First-principles data

Q: What does RPBE give for BiZrCaKO6 (F-43m) (lattice fixed to that of KCaZrNbO6)?
A: The calculated Eg^dir is 2.475 eV.

Task: estimate the PBE+D3(BJ) result for AlBNP (P-6m2) (+1.5% biaxial strain in the (0001) plane).
Answer: energy difference ΔE with respect to the unstrained lattice 11.19 meV per atom and average in-plane stress (tensile positive) 8.341 GPa

Q: What does DFT-LDA give for marcasite-type FeSe2 (Pnnm)?
A: The average volume per atom is 15.5 Å³/atom.
Experiment gives it a volume of 16.51 Å³/atom (148 K, diffraction).

Q: What does DFT (PBEsol) give for FeCoPt2 intermetallic (P4/mmm)?
A: The calculated energy gap is 0.00 eV.

Task: estimate the r2SCAN+D3(BJ) result for beta-Sn3N4 (under biaxial strain of +3% in the (0001) plane) (remark: without LO-TO splitting).
Answer: highest phonon wavenumber at q = 0 (without LO–TO splitting) 750 cm⁻¹

Task: estimate the DFT (PBE) result for pyrochlore Ti2La2O7 (Fd-3m).
Answer: orientationally averaged effective hole mass (harmonic average) 0.669 m₀

Q: What does mBJ give for 2H-CuInO2 (P63/mmc) (+3% uniaxial strain along [0001], other dimensions held) (remark: doubtful)?
A: The orientationally averaged effective hole mass (harmonic average) is 3.735 m₀.

Task: estimate the r2SCAN meta-GGA result for PdIr intermetallic (R-3m) (under biaxial strain of -1.2% in the (0001) plane).
Answer: density of states within about 0.2 eV of the Fermi energy 1.232 states/eV per atom, avg. Fermi velocity vF 4.061 10⁵ m/s, energy difference ΔE with respect to the unstrained lattice 7.641 meV per atom and average in-plane stress (tensile positive) -7.044 GPa